At the a learned potential, on a structure that the potential relaxed and DFT didn't level, AgBaP₁₂Rh₃ (space group R3̄) shows a V_MLIP (MLIP-relaxed geometry, not DFT-relaxed) of 16.17 Å^3/atom, a formation energy from a machine-learning potential on its own relaxed structure without DFT relaxation of -0.521 eV atom⁻¹ and a ML-potential decomposition energy (negative if stable, structure relaxed by the potential and not by DFT) of 128 meV per atom.

According to r2SCAN+rVV10, AlAs₄SiTlZn (space group I4̄) has a V/N of 23.5 Å^3/atom.

According to r2SCAN's bands fitted to HSE06's (with spin-orbit coupling), Cu₃Ga₃Ge₄Hg₂Te₁₆ (space group P4̄) has a HSE06+SOC band gap of the bands used of 0.97 eV.

At the Boltzmann equation in PET-MAD, on a structure that the potential relaxed and DFT didn't level, RbCuSiTe3 (space group P213) (temperature: 300) shows a mean phonon thermal conductivity κ_ph at 300 K from the Peierls-Boltzmann equation with a learned interatomic potential of 0.20 W/(m K), a κ_L along the highest-κ_L direction (BTE, MLIP, 300 K) of 0.20 W/(m K), a Boltzmann-transport lattice thermal conductivity κ_l along the poorest-conducting direction at 300 K from a machine-learned force field of 0.20 W/(m K), a κ_L anisotropy (max/min) at 300 K from the phonon BTE with an ML potential of 1.00, an average isotopically pure lattice thermal conductivity at 300 K (BTE, machine-learning potential) of 0.20 W/(m K) and a mean ratio of phonon linewidth to phonon frequency at 300 K from the Boltzmann equation with MLIP force constants of 5.98 %.

According to r²SCAN, BaO₁₂W₆ (space group R3̄) has a bulk modulus B_0 of 123 GPa.

At the r²SCAN level, AgNa₂PS₄ (space group I4̄2m) shows an E_form of -0.76 eV atom⁻¹.

At the r²SCAN level, CoAu2AlO4 (space group P2/m) shows a magnetic moment per atom of 0.00 μB/atom.

At the r2SCAN with the gap of HSE06, with independent particles level, Ga₁₃O₆Se₉ (space group C2) (gap: HSE06, wavelength: 236, period: 100, width: 30, height: 150) shows a n_film(236 nm) of 3.15 and an extinction coefficient κ of the film at a wavelength of 236 nm of 1.68.

According to r²SCAN, Ba3GaN3 (space group P63/m) (temperature: 300) has a lattice thermal conductivity along [001] at 300 K obtained by solving the BTE with r2SCAN force constants of 3.29 W/(m K).

According to r²SCAN, CuBeSe2 (space group P-4m2) has a magnetic moment per atom of 0.00 μB/atom.

At the r²SCAN level, MgO₄Ti₂ (space group R3m) shows a highest magnetic moment on any atom of 0.63 μB, a μ_0M_s of 0.00 T, a magnitude of the spin polarization at the Fermi level of 0.00 % and a lowest energy among non-FM spin configurations, referenced to FM of -11 meV per magnetic atom.

According to r²SCAN, KBa3Ta4O12 (space group Im-3m) has an E_form of -3.12 eV atom⁻¹.

At the G₀W₀@r2SCAN level, Ta3NbC4 (space group R-3m) shows an excited-electron lifetime at 2 eV from one-shot GW of 8.6 fs, a hot-electron inelastic mean free path at 2 eV calculated with G0W0 of 5.6 nm, a hot-electron inelastic mean free path at 5 eV calculated with G0W0 of 1.9 nm, a quasihole lifetime at 2 eV from one-shot GW of 14.4 fs and an inelastic mean free path (IMFP) of 2 eV holes from G₀W₀ of 9.6 nm.

At the HSE06+D3 level, F₂La (space group P6₃/mmc) shows a wavenumber of the most intense Raman band calculated with HSE06 of 407 cm⁻¹, a dS/dΩ of the strongest Raman line with ω > 50 cm⁻¹ (HSE06) of 160.6 10⁻⁹ per cm and steradian, a total Raman scattering efficiency above 50 cm⁻¹ (HSE06, LO modes excluded) of 251.6 10⁻⁹ per cm and steradian, a fraction of the total integrated Raman intensity in the strongest peak (HSE06) of 64 % and a highest Γ-point phonon frequency without LO–TO splitting (HSE06) of 422 cm⁻¹.

According to HSE06, with r2SCAN's spin-orbit correction, KLiZn2As2 (space group P-3m1) (wavelength: 630, thickness: 600, diameter: 10, bias: 0.5, gap: HSE06, bands: semilocal) has a computed energy gap of the photodiode's absorbing layer of 1.10 eV.

At the PBEsol level, Si₃Tc₅(111) surface (space group I4/mcm) shows a vacuum work function of 4.70 eV.

According to Boltzmann equation in r2SCAN+rVV10, AsO₃V (space group R3̄) (temperature: 300) (remark: without scattering by spins) has a direction-averaged lattice contribution to the thermal conductivity at 300 K from Boltzmann transport theory at the r2SCAN level of 24.99 W/(m K).

At the r2SCAN+rVV10 level, As₂MgSe₂Te₂ (space group R3̄m) shows an E_form of -0.42 eV atom⁻¹.

According to r²SCAN, Ba₄Bi₂O₁₂ScTa (space group P2/m) has a mass per unit volume of 7.52 g/cm3, a decomposition energy (negative if stable) of 37 meV per atom and an atomisation energy per atom of 5.65 eV atom⁻¹.

According to r2SCAN+U, the (100) surface of MnTiGeO5 (space group P-1) has an ionization energy of 5.75 eV.

At the PBEsol+U level, CaCrP2O7 (space group P21/c) shows an optical dielectric constant of 3.07, a min. optical phonon freq. of 71 cm⁻¹, a maximum phonon frequency ω_max at Γ (with NAC) of 1176 cm⁻¹ and a polar coupling factor 1/ε(∞) − 1/ε(0) of 0.202.

At the r²SCAN level, Mn₂NRu₆ (space group P3̄m1) shows a bulk modulus B_0 of 262 GPa.

At the r²SCAN level, ClI₂Zn(101̄) surface (space group C2) shows a surface energy γ of 0.16 J/m2.

At the HSE06 level, ZrNbWO6(AsO4) (space group P42) (carriers: holes) shows a smallest eigenvalue of the HSE06 hole effective mass tensor of 0.20 mₑ, an assured HSE06 hole DOS effective mass of 2.90 mₑ, a valence-band N_v*K* at the HSE06 level of 20.7, an assured valence-band Fermi surface complexity factor N_v*K* from HSE06 of 11.3 and a minimum same-k energy spacing between the topmost valence band and the next near the valence band maximum in HSE06 of 0.30 eV.

According to HSE06, Na2SrTa2Nb2O8 (space group Amm2) has a V/N of 12.0 Å^3/atom.

According to HSE06, Li2O (space group Fm-3m) has a computed minimum direct band gap of 7.16 eV.

According to HSE06+D3, O₆Sn₅ (space group P2₁/c) has a V/N of 16.5 Å^3/atom.

At the r2SCAN+U level, CuO (space group C2/c) (gap: own, wavelength: 589, thickness: 30) shows a computed offset of the absorption edge above E_g of 0.34 eV, a computed E_P at the smallest direct gap of 0.00 eV, a n(589 nm) of 3.90 and a 589 nm birefringence of 1.753. In experiments on CuO (tenorite, C2/c), the refractive index is 2.63 (at 589 nm) and the size of the birefringence is 0.54 (single crystal).

According to r²SCAN, BeCl₂₄Li₂₂ (space group P4̄2m) has a V/N of 20.5 Å^3/atom.

According to r²SCAN, Co₆GaW (space group Fm3̄m) has a magnetic moment per atom of 0.00 μB/atom.

According to r²SCAN, O₃W (space group P2₁/c) has a V/N of 13.3 Å^3/atom. When O3W (P4/nmm) is measured, the volume is 13.83 Å³/atom (diffraction).

According to r2SCAN+rVV10, the (001) surface of LuS2 (space group C2/m) has an ionization energy of 6.32 eV.